Calculated properties

β-silver(I) telluride, (001) slab, t_film = 11.6 Å / PBE / mean distance to the nearest neighbour: 2.812 Å / distance between the film's outermost nuclei: 9.451 Å / shortest distance between two atoms: 2.748 Å
Li2Ag2Cl3Br [R3m], (11-20) surface, 3.8 Å film / revPBE+D3(BJ) / electron affinity: 2.94 eV
rock-salt aluminum arsenide / PET-OMAD-S (machine-learned potential) / volume: 18.0 Å³/atom; vs experimental value: AlAs (F-43m): volume = 22.67 Å³/atom (diffraction)
Sn₂PbCd₃S₆ [Pm] / PBE / volume: 23.5 Å³/atom
YScO3 [R3c] / PBEsol (remark: doubtful: it includes the strain energy of another functional's geometry) / formation energy: -3.62 eV/atom
Rh [Fm-3m], Cu substituting for Rh, 1 in 27 / PBEsol / lattice constant a: 3.775 Å / mean distance from the doped site to its 12 nearest neighbours: 2.670 Å / change in volume per atom: -0.364 %
Y₂In₃Sc₃N₈ [Pm] / optB88-vdW (remark: doubtful: it includes the strain energy of another functional's geometry) / formation energy: -1.40 eV/atom
LiSb [P4/mmm], neutral Sb-on-Li antisite (Sb_{Li}), supercell size: 32 atoms / LDA (remark: doubtful) / density of states within about 0.4 eV of the Fermi level: 0.309 states/eV per atom